* LiGaSi2O6 in C2/c, (001) surface, 9.9 Å film: GGA-PBEsol valence band maximum below the vacuum level 6.38 eV
* sigma-dinickel diphosphate (010) surface, d_slab = 14.7 Å: GGA-PBEsol (remark: not the ground state) valence band maximum below the vacuum level 6.46 eV
* SrZn2P2 in I4/mmm, (100) surface, 11.7 Å film: HISS valence band maximum below the vacuum level 4.13 eV [observed: SrZn2P2 (P-3m1): ionisation energy = 5 eV (powder, photoelectron yield spectroscopy)]
* Fr2Na3Br5 (010) surface in C2/m, monoclinic, d_slab = 7.0 Å: HSE valence band maximum below the vacuum level 6.33 eV
* KTlI2 (11-20) surface in R-3m, rhombohedral, d_slab = 4.9 Å: r²SCAN valence band maximum below the vacuum level 5.68 eV
* MgHN (110) surface in Ama2, orthorhombic, d_slab = 5.3 Å: rev-vdW-DF2 valence band maximum below the vacuum level 4.56 eV
* K2NaScF6, (100) thin film, thickness: approx. 12 Å: N12 valence band maximum below the vacuum level 6.73 eV
* Cu2SnCl6, two-dimensional (2D) nanosheet: GGA-PBEsol valence band maximum below the vacuum level 5.97 eV